Task: estimate the GGA-PBE result for iron phosphorus trisulfide (C2/m).
Answer: spin moment of Fe 3.26 μB
Measurements on it find an ordered moment of 4.52 μB (monoclinic layered, single crystal, for Fe, 2 K, single-crystal neutron diffraction).

Q: What does LAK give for CsCl-type iron monoaluminide?
A: The spin moment of Fe is 2.66 μB.
Measurements on FeAl (Pm-3m) find an ordered moment of 0 μB (for Fe).

Q: What does r²SCAN give for B20 iron germanide?
A: The spin moment of Fe is 2.26 μB.
Experimentally, it has an ordered moment of 1 μB (for Fe).

Task: estimate the RPBE result for RbFeMo2O8 (P-3m1).
Answer: spin moment of Fe 3.84 μB
When RbFeMo2O8 (P-3) is measured, the ordered moment is 3.9 μB (for Fe, 2 K, neutron diffraction).